At the DFT (r2SCAN) level, monoclinic WSnSe₄ (C2/m, no. 12) (remark: doubtful: it includes the strain energy of another functional's geometry) shows a formation energy from the elements of -0.32 eV atom⁻¹.

At the DFT-PBEsol level, monoclinic ZnRhCa₂O₆ (C2/m, no. 12) shows a cell volume per atom of 11.4 A^3/atom.

According to DFT (r2SCAN), tetragonal CdPdCs₂Br₆ (I4/mmm, no. 139) has a formation energy from the elements of -1.38 eV atom⁻¹.

According to DFT-PBEsol, tetragonal Fe₅Nb₄Sc (P4/mmm, no. 123) has an electronic DOS in a window of about ±0.2 eV centered on the Fermi energy of 0.825 states/eV per atom, a DOS spin polarization near E_F of 62.31 %, a largest atomic spin magnetic moment of 1.175 Bohr magnetons, a magnetocrystalline anisotropy per atom (positive favours an easy axis over an easy plane) of 0.000 meV atom⁻¹, a MAE per unit volume (positive for easy-axis anisotropy) of 0.001 MJ/m³ and a local orbital moment on the most magnetic species of 0.016 Bohr magnetons.

At the rVV10 level, orthorhombic C₂HCl₅ (Pnma, no. 62) (+2.4% strain along [001], no Poisson relaxation) shows an electron effective mass m* of 1.91 m0.

At the DFT-PBEsol level, hcp nickel (P6₃/mmc, no. 194) (-1% equibiaxial strain in (101̄0)) shows a cell volume per atom of 10.3 A^3/atom. Measurements on unstrained Ni (Fm-3m) find a volume of 10.94 Å³/atom (diffraction).

At the LDA (VWN) level, MgTiN2 (R-3m) (remark: doubtful: the gap is so narrow that the bands may be inverted) shows an electron effective mass m* of 0.41 m0.

At the r²SCAN+D3(BJ) level, tetragonal V₅BaO₈ (P4/m, no. 83) shows an electronic DOS in a window of about ±0.4 eV centered on the Fermi energy of 0.279 states/eV per atom.

At the WC level, BaZn (Pnma) (remark: doubtful: it includes the strain energy of another functional's geometry) shows a formation energy from the elements of -0.07 eV atom⁻¹.

At the DFT-PBEsol level, trigonal CrRuTlO₆ (P3̄1c, no. 163) (remark: doubtful: the cell isn't fully relaxed) shows a cell volume per atom of 12.0 A^3/atom.

According to HISS, rhombohedral Ti₂Se₃ (R3̄m, no. 166) (uniaxially strained by +1% along [112̄0]) has a calculated band gap of 0.00 eV.

At the DFT-PBEsol level, monoclinic RhCo₆ (C2/m, no. 12) shows a calculated band gap of 0.00 eV.

At the DFT-PBEsol level, tetragonal PdMoTiHf (P4mm, no. 99) shows a formation energy from the elements of -0.44 eV atom⁻¹.

At the DFT (r2SCAN) level, trigonal Ti₂VSi₂C₅ (P3m1, no. 156) (+3% equibiaxial strain in (112̄0)) shows an electronic DOS in a window of about ±0.2 eV centered on the Fermi energy of 0.358 states/eV per atom, a DOS spin polarization near E_F of 59.37 % and a largest atomic spin magnetic moment of 0.594 Bohr magnetons.

According to MACE-MPA-0 (machine-learned potential), tetragonal Al₃Cu₂Pd (P4/mmm, no. 123) ((001) biaxial strain, ε_∥ = +1.6%, ε_⊥ = 0) has a strain energy E_s of 5.147 meV atom⁻¹ and a mean in-plane stress (negative in compression) of 3.602 GPa.

At the PET-OMat-S (machine-learned potential) level, tetragonal GaPt₅As (P4/mmm, no. 123) shows a formation energy from the elements of -0.35 eV atom⁻¹.

According to MACE-MPA-0 (machine-learned potential), triclinic Ta₆NbZr₃Si₈ (P1, no. 1) (remark: without LO-TO splitting) has a maximum zone-center phonon frequency (no LO-TO splitting) of 457 cm-1.

According to DFT (r2SCAN), hexagonal Co₆TiGe₆ (P6/mmm, no. 191) (-3% strain along [112̄0], no Poisson relaxation) (remark: doubtful: the average over energy may be far from the value at the Fermi level itself, and can even change the other way) has an electronic DOS in a window of about ±0.4 eV centered on the Fermi energy of 0.638 states/eV per atom.

According to DFT-PBEsol, tetragonal InIr₄Mg₂Ge₃ (P4̄m2, no. 115) has a cell volume per atom of 17.5 A^3/atom.

According to SevenNet-l3i5 (machine-learned potential), tetragonal Ga₂Fe₆N (P4/mmm, no. 123) (+1.6% equibiaxial strain in (001)) has a cell volume per atom of 11.3 A^3/atom.

According to DFT (r2SCAN), rhombohedral Nb₂Ti₂C₃ (R3̄m, no. 166) has a formation energy from the elements of -0.77 eV atom⁻¹.

At the DFT (r2SCAN) level, orthorhombic SnCdZn₆Ca₈ (Cmmm, no. 65) shows a density of 3.856 g/cc, an average nearest-neighbor distance of 3.183 Å and an average distance from the Sn site to its 8 nearest neighbors of 3.234 Å.

At the PBEsol+DMFT level, tetragonal Ni₂La₃S₆ (I4/mmm, no. 139) (+2.4% equibiaxial strain in (001)) shows a largest local d moment surviving at long times in the paramagnet of 0.578 Bohr magnetons, a largest unscreened (instantaneous) d-shell local moment of 1.080 Bohr magnetons and a ratio of the quasiparticle effective mass to the band mass of 3.248.

According to LAK, monoclinic Ni₃Pd₃Fe₂ (Pm, no. 6) ((001) biaxial strain, ε_∥ = +1.5%, ε_⊥ = 0) has an electronic DOS in a window of about ±0.2 eV centered on the Fermi energy of 0.666 states/eV per atom, a DOS spin polarization near E_F of -61.72 % and a largest atomic spin magnetic moment of 3.122 Bohr magnetons.